Computed values

Formula & Symmetry & System & experimental value & Method & Remark & Result \\
\hline
bismuth triselenide (Bi$_{2}$Se$_{3}$) & - & two-dimensional crystal & - & WC & - & valence band maximum below the vacuum level 6.06 eV \\
WGeSi & Cmcm & - & - & PBEsol+SOC & - & calculated bandgap energy 0.00 eV \\
AuCu$_{5}$ & - & (001) thin film, approximately 13 Å thick, {111} in cubic notation & - & LDA & - & DOS near E$_{F}$ (about ±0.2 eV) 0.303 states/eV per atom \\
nickel monosilicide (NiSi) & - & (001) thin film, approximately 9 Å thick, with Pt on the outermost Ni sites & - & optB88-vdW & - & vacuum work function 5.07 eV \\
tantalum disilicide (TaSi$_{2}$) & Fddd & substitutional Zr on the Ta site, 25% Zr doping & - & r2SCAN & - & DOS near E$_{F}$ (about ±0.4 eV) 0.278 states/eV per atom \\
CuAu-ordered Ga$_{2}$PAs & P$\bar{4}$m2 & with +1% equibiaxial strain applied parallel to (001) & unstrained Ga2PAs (alloy, F-43m): band gap = 2.0 eV (300 K) & HSE06@PBE & - & calculated max. energy gap near E$_{F}$ 1.431 eV; calculated HOMO-LUMO gap 1.431 eV \\
NbSiC$_{2}$ & - & (11$\bar{2}$0) thin film, approximately 8 Å thick, with W on the outermost Nb sites & - & optB88-vdW & - & vacuum work function 4.81 eV \\
Zr$_{2}$S$_{3}$O & Pmc2$_{1}$ & - & - & SevenNet-l3i5 (machine-learned potential) & - & cell volume per atom 16.1 Å^3/atom \\
Hf$_{2}$SSe$_{3}$ & P$\bar{3}$m1 & substitutional As on the S site, 1 out of 6 & - & r²SCAN+D3(BJ) & - & unit cell dimension a 7.422 Å; cell parameter along the c axis 6.096 Å; average nearest-neighbor distance at the 3-coordinate dopant site 2.636 Å; ΔV$_{atom}$/V$_{atom}$ -0.797 % \\
MgGaN & P4/nmm & neutral Ga-on-Mg antisite defect, supercell size: 24 atoms, reference: pure elements & - & PET-OMat-S (machine-learned potential) & - & E$_{f}$ 1.63 eV \\
AgCu3O2 & Cmce & (110) surface, 8.7 Å film & - & PBEsol & - & calculated bandgap energy 0.25 eV \\
SnGe$_{2}$ & P3m1 & substitutional Al on the Ge site (next to 4 Sn), 1 out of 16 & - & PBE & - & DOS near E$_{F}$ (about ±0.4 eV) 0.149 states/eV per atom \\
Cd$_{2}$SeTe & P3m1 & substitutional Cl on the Se site, 1 out of 9 & - & MACE-MPA-0 (machine-learned potential) & - & substitution energy -0.14 eV \\
TaNbSe$_{2}$S$_{2}$I$_{4}$ & - & two-dimensional crystal & - & PBE & - & CBM depth below vacuum 3.77 eV \\
ScGa$_{3}$Al$_{2}$N$_{6}$ & P3m1 & - & - & HSE03 & - & calculated max. energy gap near E$_{F}$ 3.475 eV; calculated HOMO-LUMO gap 3.475 eV \\
MgCdZn$_{6}$O$_{8}$ & Cm & - & - & r2SCAN & - & avg. distance from Cd to its 4 NNs 2.164 Å; avg. distance from Mg to its 4 NNs 1.973 Å \\
Ga3AlAs4 & P3m1 & (11-20) surface, 8.0 Å film & Ga0.75Al0.25As (alloy, F-43m): band gap = 1.81 eV (film, 300 K, direct, reflectivity) & r2SCAN & - & calculated bandgap energy 1.76 eV \\
YCo$_{4}$B & P6/mmm & - & volume = 12.54 Å³/atom (diffraction) & PBEsol & - & cell volume per atom 11.8 Å^3/atom \\
boron arsenide (BAs) & P6$_{3}$/mmc & two-dimensional crystal, 4-layer & - & rev-vdW-DF2 & - & average nearest-neighbor distance 1.958 Å; average spacing between adjacent layers 3.699 Å \\
ReW$_{2}$O$_{9}$ & P$\bar{3}$m1 & - & - & LDA & - & cell volume per atom 13.5 Å^3/atom \\
SnSi$_{3}$O$_{8}$ & Cmmm & neutral missing O atom (next to 2 Si and 1 Sn), supercell size: 24 atoms, reference: pure elements & - & LDA & - & E$_{f}$ 5.20 eV \\
marcasite iron ditelluride & - & - & a = 5.29, b = 6.27, c = 3.86 Å (on the paper's own axes), density = 8.094 g/cm³ (frohbergite, X-ray) & LDA & - & unit cell dimension a 5.148 Å; length of lattice vector b 6.126 Å; cell parameter along the c axis 3.809 Å; density 8.600 g/cm³; average nearest-neighbor distance 2.499 Å; minimum distance between any two atoms 2.499 Å \\
indium(III) phosphide (InP) & - & (110) facet, 10.5 Å thick layer & bulk InP (cubic (-43m), F-43m): band gap = 1.35 eV & HSE06@PBE & - & calculated bandgap energy 1.62 eV \\
Li$_{4}$Mg$_{2}$SiGeO$_{8}$ & Pm & - & - & PBEsol & - & ΔH$_{f}$ -2.43 eV/atom \\
Na2HgSn & F-43m & Al substituting for Hg, 1 in 8 & - & PBEsol & - & DOS near E$_{F}$ (about ±0.4 eV) 0.238 states/eV per atom \\
cubic cesium lead tribromide & Pm$\bar{3}$m & - & - & PBE & - & ΔH$_{f}$ -1.39 eV/atom \\
Cs2FI & P4/mbm & - & - & r2SCAN & - & calculated bandgap energy 3.80 eV \\
orthorhombic chromium diiodide & - & two-dimensional crystal, 1 monolayer & - & PBE+D3(BJ) & - & maximum local spin moment 3.438 μ_B \\
α-Zr & P63/mmc & (0001) surface, 12.9 Å film & Zr (α (hcp), P63/mmc): mean surface energy = 1.9 J/m² & PET-MAD-S 1.6 (machine-learned potential) & - & surface energy γ 1.79 J/m^2 \\
PtAg2Au3 & P4mm & - & - & r2SCAN & - & DOS near E$_{F}$ (about ±0.4 eV) 0.325 states/eV per atom \\
Co$_{2}$CuAu$_{3}$In$_{6}$ & P2/m & - & - & PBE & doubtful & total magnetic moment per atom 0.15 Bohr magnetons per atom \\
NbSnS4 & P2/m & - & - & optB88-vdW & - & bulk modulus 38 GPa \\